Calculated properties

- Pd4Al3Si (R3): r2SCAN ρ_calc 7.81 g/cm³, energy above the lowest-energy combination of other phases 3 meV atom⁻¹, E_coh 4.80 eV per atom, electronic density of states at the Fermi level N(E_F) 0.20 per eV per atom
- CsFeO2 (P63mc): r²SCAN+U ρ_calc 4.55 g/cm³, energy above the lowest-energy combination of other phases 21 meV atom⁻¹
- Os2SiB2 (I4/mmm): r2SCAN energy above the lowest-energy combination of other phases -28 meV atom⁻¹, electronic density of states at the Fermi level N(E_F) 0.11 per eV per atom
- Ge4TeSe3 (R-3m): r²SCAN+rVV10 ΔH_f -0.19 eV per atom
- Ti2O3(SO4) (F222): HSE06 ΔH_f -2.44 eV per atom
- CuRhTe (P4/nmm): r²SCAN+rVV10 incompressibility 142 GPa
- cubic K2SiF6 (Fm-3m): PBE0 computed bandgap energy 10.38 eV; vs measured: optical gap = 9.6 eV (powder, 7.3 K, exciton peak in synchrotron VUV luminescence excitation spectrum)
- LuAuSe2 (P2/c): r²SCAN+rVV10 ΔH_f -1.23 eV per atom
- CaCrO3 (Pnma): PBE average volume per atom 10.6 Å3/atom
- CaY2Ir (Pnma): r2SCAN magnetization M 0.00 Bohr magnetons per atom
- AgMnO3 (R-3): r²SCAN+U average volume per atom 11.2 Å3/atom
- KScTi2O6 (Pmc21): r2SCAN magnetization M 0.00 Bohr magnetons per atom